Calculated properties

With PBEsol, we obtain for zirconium monogermanide [Fm-3m] a volume of 19.8 Å³/atom.
With r²SCAN+rVV10, we obtain for NaCu2Sn [P-3m1] a volume of 19.9 Å³/atom.
With r²SCAN+rVV10, we obtain for NaTaTe2 [P63/mmc] a volume of 24.8 Å³/atom.
Experiment gives ZnO (P63mc) a volume of 11.90 Å³/atom (298 K, diffraction). Calculations on rock-salt zinc oxide with HSE06 yield a volume of 9.8 Å³/atom.
Calculations on CuAlCr4Te8 [F-43m] with r2SCAN yield a volume of 26.2 Å³/atom.
With optB86b-vdW, we obtain for Na6BiNb5F36 [P1] a volume of 14.6 Å³/atom.
With r2SCAN, we obtain for PaSiSe [Immm] a volume of 24.1 Å³/atom.
Calculations on KMg2BiTe [Pnma] with HSE06+D3 yield a volume of 31.5 Å³/atom.
Calculations on Li18Hf8TiN18 [P-3m1] with r²SCANh yield a volume of 9.7 Å³/atom.
With HSE06, we obtain for ordered Rb0.5K0.5TaTeO6 [P312] a volume of 16.6 Å³/atom.
Calculations on In4GeTe3S [Pa-3] with r²SCAN+rVV10 yield a volume of 29.5 Å³/atom.
With r²SCAN+rVV10, we obtain for Lu3Pd2 [I4/mmm] a volume of 21.9 Å³/atom.
With r2SCAN, we obtain for Ta2Co3Al [P63/mmc] a volume of 13.2 Å³/atom.
Calculations on Mo2N3 [P6_3/mcm] with r2SCAN yield a volume of 11.0 Å³/atom.
With r2SCAN, we obtain for Hf10SnO21 [P-1] a volume of 11.9 Å³/atom.
Calculations on Hf7WO16 [P1] with r2SCAN yield a volume of 11.0 Å³/atom.
Calculations on Cr4C3N [P-6m2] with PBEsol yield a volume of 8.0 Å³/atom.
With r²SCAN+U+rVV10, we obtain for MoB2O6 [P21] a volume of 11.9 Å³/atom.
With r2SCAN, we obtain for Ta3VP4 [P6_3/mmc] (nonmagnetic calculation) a volume of 15.2 Å³/atom.
With HSE06+D3, we obtain for Cu2AuPS4 [I-4] a volume of 17.9 Å³/atom.
Calculations on La23Ti [P6_3/mcm] with r2SCAN yield a volume of 36.8 Å³/atom.
With r2SCAN, we obtain for NaNbN2 [Pna2_1] a volume of 15.5 Å³/atom.
Calculations on LiAgF6 [R-3] with r²SCAN+rVV10 yield a volume of 11.4 Å³/atom.
With r²SCAN+rVV10, we obtain for GaRh12Sb11Se12 [P3] a volume of 19.7 Å³/atom.
With r2SCAN, we obtain for Na5Cu3Ti4O12 [C2/m] a volume of 11.3 Å³/atom.
Experimentally, CaCu2Si2 (I4/mmm) has a volume of 16.32 Å³/atom (diffraction). Calculations on CaCu2Si2 [I4/mmm] with r2SCAN yield a volume of 16.1 Å³/atom.
Calculations on Mg11As4Se5 [R-3m] with r2SCAN yield a volume of 21.0 Å³/atom.
Calculations on KLiAgAsSe2S2 [C2] with r²SCAN+rVV10 yield a volume of 24.0 Å³/atom.
With r²SCAN+rVV10, we obtain for ZnIn3P4 [P-43m] a volume of 23.9 Å³/atom.
Calculations on Na2MgGeO4 [Pc] with r2SCAN yield a volume of 13.3 Å³/atom.
Calculations on Cs2Sc6Se9 [P-31m] with r2SCAN yield a volume of 27.3 Å³/atom.
With r²SCAN+rVV10, we obtain for ordered Mg0.75Cd0.25S [Pmn2_1] a volume of 23.0 Å³/atom.